Simulation summary

germanium carbide (space group No. 160)
functional: HSE
volume per atom: 12 A^3/atom

Ti2CoN2 (space group No. 139)
functional: r²SCAN
remark: doubtful
total magnetic moment per atom: 0.2 Bohr magnetons per atom

Mg4SiGe3P2As6 (space group No. 1), +1.5% uniaxial strain along [001]
functional: HSE
calculated bandgap: 1.8 eV

W2Ta3Ni (space group No. 123), +4.5% shear strain between [001] and [100]
functional: r²SCAN
avg. NN distance rNN: 2.679 angstrom
shortest W nearest-neighbour distance: 2.596 angstrom
first-shell W bond distance (max.): 2.815 angstrom

D019 Ni3In
functional: DFT-LDA
DOS near EF (about ±0.2 eV): 1.263 states/eV per atom
spin polarisation near the Fermi level: -23.43 %
largest single-site spin moment (m_max): 0.126 μB

In2GaAl2P5 (space group No. 119)
functional: HSE
remark: doubtful: it includes the strain energy of another functional's geometry
E_f: -0.5 eV per atom

C7H9N (space group C2/c)
functional: HSE06+D3
calculated smallest valence-to-conduction band gap at the same k-point: 5.077 eV

Sr3Fe2PbO9 (space group No. 164)
functional: HSE
largest single-site spin moment (m_max): 3.700 μB

Zr2TiPtSe8 (space group No. 10)
functional: rev-vdW-DF2
E_f: -1.0 eV per atom

TaPd2Cu (space group No. 139)
functional: RPA@r2SCAN
remark: doubtful: it includes the strain energy of another functional's geometry
E_f: -0.3 eV per atom

LiRuSe3 (space group R-3)
functional: SevenNet-l3i5 (machine-learned potential)
G_Hill: 12.13 GPa
modulus of elasticity (Hill average): 33.92 GPa
single-crystal elastic constant C11: 92.69 GPa
single-crystal elastic constant C12: 50.87 GPa
single-crystal elastic constant C13: 43.08 GPa
single-crystal elastic constant C33: 59.60 GPa

NbIr2Al3 (space group No. 123)
functional: PET-OMat-S (machine-learned potential)
lowest q = 0 optical phonon frequency ν_opt (minus sign if imaginary): 85.10 cm⁻¹

Ga8P4As3Sb (space group No. 156)
functional: r²SCAN
a: 3.959 angstrom
c-axis lattice parameter: 26.15 angstrom
ρ: 4.811 g/cm3
avg. NN distance rNN: 2.403 angstrom

Cr2Pd3Pt5 (space group Pm), spins alternating (001) planes
functional: GGA-PBEsol
DOS near EF (about ±0.2 eV): 1.224 states/eV per atom
largest single-site spin moment (m_max): 2.507 μB
total energy with respect to the ferromagnetically initialized calculation: -153.8 meV per Cr atom

Au3Ga3Se4Te2, ultrathin sheet
functional: GGA-PBEsol
remark: doubtful
work function: 5.2 eV

ZrVCu2Ga4 (space group No. 99), +3% uniaxial strain along [100]
functional: DFT-LDA
DOS near EF (about ±0.2 eV): 0.561 states/eV per atom

calcium iridate (space group No. 182), at 4 GPa
functional: mBEEF
volume per atom: 13 A^3/atom
experimental value: CaIrO3 (Cmcm) at ambient pressure: volume = 11.31 Å³/atom (293 K, diffraction)

Ti2Nb2WRu3 (space group No. 123)
functional: HSE12s
DOS near EF (about ±0.4 eV): 0.522 states/eV per atom

2H-tantalum ditelluride
functional: GGA-PBEsol
remark: doubtful: it includes the strain energy of another functional's geometry
relative energy (octahedral 1T polymorph taken as zero): -6.07 meV per atom

YGaO3 (space group P4mm)
functional: r2SCAN+D3(BJ)
remark: doubtful
harmonic mean of the directional hole effective masses: 0.996 m0

Na4ZnAs2 (space group No. 166)
functional: GGA-PBEsol
E_f: -0.4 eV per atom

Sn2Si4GeC (space group No. 6)
functional: PET-OMat-S (machine-learned potential)
volume per atom: 21 A^3/atom

Co5B2 (space group No. 65)
functional: GGA-PBEsol
total magnetic moment per atom: 0.7 Bohr magnetons per atom

LuI3O9 (space group No. 14)
functional: GGA-PBEsol
K0: 33 GPa

C14H4Te12 (space group No. 2), at 4.5 GPa
functional: rVV10
calculated bandgap: 0.0 eV

AgZn5 (space group F-43m)
functional: GGA-PBEsol
remark: without LO-TO splitting
top zone-centre optical mode: 330 cm⁻¹

TlCrO2Cl2 (space group No. 25), spins alternating (100) planes
functional: HSE
total magnetic moment per atom: 0.0 Bohr magnetons per atom

rock salt terbium monotelluride, +2% biaxial strain in the (110) plane
functional: HSE
calculated bandgap: 0.0 eV

SrPb5Te6 (space group No. 12)
functional: DD-r2SCANH
calculated bandgap: 1.6 eV

lanthanum chromite (space group No. 167)
functional: HSE
calculated bandgap: 4.5 eV
experimental value: LaCrO3 (orthorhombic, Pnma): optical gap = 3.4 eV (optical measurement)

NiGe3S4 (space group No. 47), on the lattice of SnGe3S4
functional: r²SCAN
total magnetic moment per atom: 0.2 Bohr magnetons per atom

Ba2NdRuO6 (space group Fm-3m)
functional: r²SCAN
remark: doubtful: the cell isn't fully relaxed
DOS near EF (about ±0.2 eV): 0.759 states/eV per atom
spin polarisation near the Fermi level: 64.23 %
largest single-site spin moment (m_max): 2.601 μB
experimental value: Ba2NdRuO6 (P21/c): ordered moment = 2.3 μB (powder, for Nd, 7 K, neutron diffraction)